Calculated properties

HISS gives Hf2Ti2NbN5 in R-3m (+2.4% isotropic strain within the (0001) plane) a cell volume per atom of 10.7 Å³ per atom.
r2SCAN gives paramelaconite (Cu4O3) (-1.6% isotropic strain within the (110) plane) a lattice parameter along the a axis of 5.842 angstrom, a c lattice constant of 9.688 angstrom, a mass per unit volume of 6.077 g cm⁻³, a mean nearest-neighbour distance of 1.853 angstrom, a minimum first-shell distance around Cu of 1.820 angstrom and a maximum first-shell bond length around copper of 1.980 angstrom. Measurements on unstrained Cu4O3 (paramelaconite, tetragonal, I41/amd) find a = 5.84, c = 9.93 Å and a density of 6.04 g/cm³.
rVV10 predicts that C6H3I3 in P212121 (P = 1.5 GPa) (remark: doubtful) has a m_e* of 1.81 m_e.
MGGAC gives Sn2BiSbTe5 in Cmc21 (remark: doubtful: the gap is so narrow that the bands may be crossed or inverted) a calculated VBM–CBM gap of 0.10 eV.
r2SCAN gives MgIn2GeN4 in Pmm2 a density of states within about 0.2 eV of the Fermi energy of 0.025 states/eV per atom.
r2SCAN gives MnRh in Pmma (remark: not the ground state; doubtful) a density of states within about 0.2 eV of the Fermi energy of 0.907 states/eV per atom and a Fermi-surface average of v_F of 3.598 10⁵ m/s.
LDA gives NbCrP in P-62m (remark: doubtful: it includes the strain energy of another functional's geometry) a formation energy of -0.81 eV per atom.
PBEsol gives TiAgZn6 in P4/mmm a density of states within about 0.2 eV of the Fermi energy of 0.363 states/eV per atom.
BEEF-vdW predicts that La3YAu4Pb4 in C2/m has a formation energy of -0.59 eV per atom.
r2SCAN gives Fe5B2Si in I4/mcm a magnetization M of 1.34 μB/atom. In experiments on it, the saturation moment per atom is 1.169 μB (tetragonal Cr5B3-type, powder, 10 K, M(H) magnetisation).
LDA predicts that niobium disilicide in P6/mmm (remark: doubtful) has a density of states within about 0.2 eV of the Fermi energy of 0.609 states/eV per atom and a Fermi-surface average of v_F of 6.533 10⁵ m/s.
MACE-MPA-0 (machine-learned potential) predicts that BaSbAsO6 in P312 has an elastic modulus C44 of 36.22 GPa, a Poisson's ratio from the Hill-averaged bulk and shear moduli of 0.282, an aggregate compressional wave velocity V_P of 5.457 km s⁻¹, a transverse acoustic velocity v_T in polycrystalline form of 3.007 km s⁻¹ and a Debye characteristic temperature from elastic data of 402.5 K.